Simulation summary

compound & symmetry & case & functional & remark & result & experimental value \\
\hline
tetragonal calcium ruthenium platinum silicide CaRuPtSi$_2$ & #119 & - & DFT (PBEsol) & - & average volume per atom 16.6 Å^3/atom & - \\
B2 MnPd & Pm-3m & +2% biaxial strain in the (110) plane & DFT (PBEsol) & not the ground state & electronic DOS in a window of about ±0.2 eV centered on the Fermi energy 0.568 states/eV per atom; spin polarization near the Fermi level -52.58 %; largest atomic spin magnetic moment 3.974 Bohr magnetons; average of the two in-plane principal stresses (tension taken as positive) 4.381 GPa & unstrained MnPd (P4/mmm): ordered moment = 4.4 μB (for Mn, neutron diffraction) \\
rhombohedral scandium gallium zinc oxide ScGaZnO$_4$ & #160 & -0.75% biaxial strain parallel to (0001) & DFT-LDA & - & calculated energy gap 2.38 eV & - \\
monoclinic lead tin telluride Pb$_5$SnTe$_6$ & #12 & - & DFT (PBEsol) & without LO-TO splitting & highest Γ-point phonon frequency 107 cm^-1 & - \\
monoclinic intermetallic Y$_2$Co$_2$RhPb & #12 & - & DFT (PBEsol) & - & formation energy -0.25 eV per atom & - \\
Lu2TeSeH2 & P-6m2 & - & PET-OMat-S (machine-learned potential) & - & formation energy -1.21 eV per atom & - \\
V4MoAl & P4/mmm & - & HSE06 hybrid DFT & - & average volume per atom 13.7 Å^3/atom & - \\
rhombohedral indium gallium antimonide InGaSb$_2$ & #160 & - & HSE06 hybrid DFT & - & average volume per atom 32.0 Å^3/atom & - \\
tetragonal lithium oxide LiO & #136 & +1.6% axial strain in the [100] direction & HSE06 hybrid DFT & - & calculated minimum vertical band gap 5.948 eV; strain energy 0.105 meV per atom; axial stress under uniaxial loading (tensile positive) 0.223 GPa & unstrained LiO (P63/mmc): optical gap = 3.0 eV (powder, 295 K, UV/Vis diffuse reflectance) \\
B4P3Sb & P3m1 & -0.5% uniaxial strain along [1-100] & r2SCAN meta-GGA & doubtful: the gap is so narrow that the bands may be crossed or inverted & calculated minimum vertical band gap 1.409 eV & - \\
monoclinic TiSnPt$_2$S$_7$Te & #8 & - & r2SCAN+D3(BJ) & - & formation energy -0.72 eV per atom & - \\
tetragonal TiSi$_4$C$_5$ & #119 & - & DFT (PBEsol) & doubtful & static k value 13.8 & - \\